Formula  Symmetry  System  Theory  V/N [Å3/atom]  experimental value
gamma-Cu3Sn  Fm-3m  -  BEEF-vdW  15.1  Cu3Sn (Cmcm): volume 14.29 Å³/atom (293 K, diffraction)
Ti$_{3}$SnO$_{8}$  #3  -  DFT (PBEsol)  10.6  -
HfZr$_{5}$Se$_{6}$  #189  -  TM  22.2  -
Cd$_{4}$Hg$_{3}$Se$_{3}$Te$_{4}$  #160  -  PET-OMAD-S (machine-learned potential)  31.7  -
ordered CdSe$_{0.5}$Te$_{0.5}$  #156  +2% equibiaxial strain in (11-20)  hybrid DFT (HSE06)  32.8  -
BeCd$_{3}$S$_{4}$  #121  +1% uniaxial strain parallel to [110]  DFT (r2SCAN)  22.2  -
Pt$_{2}$AgCu$_{2}$  #107  -  DFT (PBEsol)  13.9  -
Mo$_{3}$Mg  #223  -  r²SCAN+rVV10  15.7  -
ZrMoN$_{2}$  #166  -  DFT (PBEsol)  10.7  -
PtCuPO2  Cmc21  -  DFT (r2SCAN)  13.3  -
PtSbS  #198  P = 6 GPa  vdW-DF2  21.9  -
In$_{4}$Al$_{3}$P$_{5}$As$_{2}$  #160  P = 2 GPa  hybrid DFT (HSE06)  23.4  -
Cr$_{4}$CoNiB$_{4}$  #47  -1% equibiaxial strain in (100)  DFT (PBEsol)  8.5  -
vacancy-ordered double perovskite rubidium hexachloroplatinate  -  under biaxial strain of +1% in the (001) plane  CHGNet 0.3.0 (machine-learned potential)  29.5  unstrained Rb2PtCl6 (Fm-3m): volume 26.81 Å³/atom (diffraction)
BaCa$_{3}$Ge$_{4}$O$_{12}$  #6  -  DFT (PBEsol)  10.9  -
A15 Cr$_{3}$Ge  -  -4.5% equibiaxial strain in (111)  LAK  11.5  -
LaSc$_{3}$O$_{6}$  #44  +1% equibiaxial strain in (010)  SevenNet-0+D3(BJ) (machine-learned potential)  12.6  -
Y$_{4}$Co$_{2}$Sn$_{5}$  #12  -0.5% equibiaxial strain in (010)  DFT (r2SCAN)  23.0  -
Fe$_{2}$Rh$_{8}$Zn$_{2}$SnPb$_{3}$  #139  -  DFT (PBEsol)  15.3  -
TaNb$_{2}$Mo$_{2}$W$_{6}$  #8  -  hybrid DFT (HSE06)  16.2  -
Zr$_{5}$Si$_{4}$  #166  -  PET-OMAD-S (machine-learned potential)  19.7  -
Mg2NF  I41/amd  -  DFT (r2SCAN)  10.9  volume 11.00 Å³/atom (diffraction)
CH$_{3}$F$_{2}$NOS  #2  P = 2 GPa  PET-OMAD-S+D3(BJ) (machine-learned potential)  9.7  -
Sc$_{2}$Ti$_{2}$ReAl$_{3}$  #119  -  DFT (r2SCAN)  17.0  -